Task: estimate the DFT (PBE) result for cubic La6Ni6P17 (I-43m).
Answer: cell volume per atom 18.2 Å³ per atom

Q: What does r2SCAN meta-GGA give for AuCu5Sn6 (P-3m1) (-1.5% uniaxial strain along [0001])?
A: The cell volume per atom is 19.2 Å³ per atom.

Task: estimate the DFT (PBE) result for monoclinic NbTi3O8 (C2/m) (uniaxial strain ε = +2.4% along [100]).
Answer: cell volume per atom 11.1 Å³ per atom

Task: estimate the DFT (PBE) result for tetragonal EuTa2O6 (P4/mmm) (under biaxial strain of -2.4% in the (001) plane).
Answer: cell volume per atom 13.5 Å³ per atom
Experimentally, unstrained EuTa2O6 (Pmmm) has a volume of 13.02 Å³/atom (diffraction).

Task: estimate the vdW-DF-C09 result for trigonal Pt2Se3Te (P3m1) (under biaxial strain of -0.8% in the (0001) plane).
Answer: cell volume per atom 21.6 Å³ per atom

Q: What does PBE+D3(BJ) give for orthorhombic Sn2NF4I (Pmmm)?
A: The cell volume per atom is 23.8 Å³ per atom.

Task: estimate the PET-OMat-S (machine-learned potential) result for hexagonal TaNbC2 (P-6) (at p = 10 GPa).
Answer: cell volume per atom 11.9 Å³ per atom

Task: estimate the SCAN result for trigonal In2NP (P3m1).
Answer: cell volume per atom 20.2 Å³ per atom